CsRbNaYCl6 (F-43m), under biaxial strain of -2.4% in the (001) plane / HSE06 / theoretical min. direct gap 6.494 eV
Li2TiBr6 (P-31m), on the lattice of Li2HfBr6 / RS-DDH / theoretical min. direct gap 3.131 eV
ZrSSe (Cm) / HSE06+D3(BJ) / theoretical min. direct gap 0.992 eV
Sr5Bi2OS (P4/mmm) / DSH / theoretical min. direct gap 1.521 eV
Rb2AuI3Br2 (P-1) / evGW0@r2SCAN / theoretical min. direct gap 1.174 eV
RbTlSc2S4 (P-6m2) / HSEsol / theoretical min. direct gap 3.092 eV
BaSrPb2Se4 (P2/m) / HSE06 / theoretical min. direct gap 2.141 eV
zirconium diselenide (R-3m) / HSE06+D3(BJ) / theoretical min. direct gap 1.849 eV; vs observed: ZrSe2 (P-3m1): smallest direct gap = 1.61 eV
carbon disulphide (Cmce), at 2 GPa / QSGW / theoretical min. direct gap 5.177 eV
ordered RuSi0.75Ge0.25 (R3), +2.4% uniaxial deformation along [1-100] / TASK / theoretical min. direct gap 0.388 eV
Na4SrTe2F2 (P4/mmm), at 4 GPa / HSE06@PBE / theoretical min. direct gap 1.041 eV
Rb2KAu3Bi2 (R-3m) / TPSSh / theoretical min. direct gap 1.634 eV